Computed values

compound	symmetry	case	theory	remark	result	experiment
BaSrTi$_{2}$O$_{6}$	Pm	at 4 GPa	rigid-ion Morse (force field)	doubtful	mean atomic volume 12 Å^3/atom	-
WSe2	-	sheet, -1% biaxial strain in its plane	DFT-r2SCAN	-	computed band gap 1.8 eV	-
CuBiH$_{4}$	Cmmm	at 4 GPa	optB86b-vdW	-	mean atomic volume 11 Å^3/atom	-
FeIrPdNi	Pmmm	-	DFT-PBE	doubtful	near-Fermi-level density of states (DOS, window half-width ≈ 0.2 eV) 0.880 states/eV per atom	-
Zr2SnSiO8	Pmmm	on the lattice of Ge2SnSiO8	DFT-PBEsol	without LO-TO splitting	highest-frequency Γ mode without LO–TO splitting 1049 cm⁻¹	-
GeSi$_{3}$	P$\bar{3}$m1	-	PBE0	-	computed band gap 1.6 eV	-
ZnSe	R3m	+1.5% biaxial strain in the (0001) plane	DFT-PBEsol	-	mean atomic volume 23 Å^3/atom	unstrained ZnSe (F-43m): volume 22.55 Å³/atom (diffraction)
CaPbZr$_{2}$O$_{6}$	Pmm2	at 2.5 GPa	DFT-PBE	-	mean atomic volume 14 Å^3/atom	-
Hf$_{2}$SnSiO$_{8}$	Cmm2	-	DFT-PBE	-	directional harmonic mean hole mass ⟨1/m$_{h}$*⟩⁻¹ 2.036 m0	-
GeSiO4	C2	-1% uniaxial strain along [001]	PBE+D3(BJ)	-	computed minimum direct band gap 4.106 eV	-
B$_{2}$NP	Cmm2	-	optB88-vdW	-	directional harmonic mean hole mass ⟨1/m$_{h}$*⟩⁻¹ 0.510 m0	-
HfCrFe2	P4/mmm	-2.4% uniaxial strain along [001]	DFT-PBEsol	-	a-axis lattice constant 2.823 Å; cell length c 6.309 Å; crystal density 11.30 g/cm³; average nearest-neighbor distance ⟨d$_{NN}$⟩ 2.463 Å; smallest first-neighbour distance of hafnium 2.738 Å; longest Hf–neighbour distance in the first coordination sphere 2.823 Å	-